1. tetragonal ordered In0.25Ga0.5Al0.25Sb (P-42m), neutral aluminum monovacancy, supercell size: 32 atoms: HSE06 calculated largest gap near EF 0.547 eV, calculated HOMO-LUMO gap 0.000 eV
2. monoclinic Ag2GeS3 (Cm), tellurium replacing sulfur (next to 2 Ag and 2 Ge), substituted fraction x = 1/18: HSE06 calculated largest gap near EF 1.597 eV, calculated HOMO-LUMO gap 1.597 eV [experimental value: undoped Ag2GeS3 (Cmc21): band gap 2.04 eV (powder, UV-vis diffuse reflectance)]
3. orthorhombic Cd2HgS3 (Cmc21), (010) surface plane, slab thickness = 7.2 Å: r2SCAN ionisation energy 6.07 eV
4. antifluorite magnesium silicide, niobium replacing magnesium, 6.25% Nb doping: PBEsol (remark: doubtful) total spin moment per cell 0.498 Bohr magnetons, maximum local spin moment 0.124 Bohr magnetons
5. orthorhombic V8Au2AlSiB4 (Imm2): r2SCAN theoretical density 7.524 g/cc, ⟨dNN⟩ 2.225 Å, unit-cell edge length a 2.965 Å, b lattice parameter 26.14 Å, c-axis length 5.126 Å, mean interatomic distance between aluminum and its 12 nearest neighbouring atoms 2.803 Å
6. tetragonal TaNb6Pd (I4/mmm), neutral tantalum monovacancy, supercell size: 32 atoms: PBEsol density of electronic states g(E) within roughly 0.4 eV on either side of the Fermi level 0.972 states/eV per atom
7. tetragonal Sr2ScPd7P3 (I-4m2), potassium replacing strontium, substituted fraction x = 1/4: PET-OMat-S (machine-learned potential) ΔE_sub 2.09 eV
8. triclinic Ge11Si (P1), neutral silicon on the germanium site (site 2 of 6), supercell size: 36 atoms: DSH calculated largest gap near EF 0.780 eV, calculated HOMO-LUMO gap 0.780 eV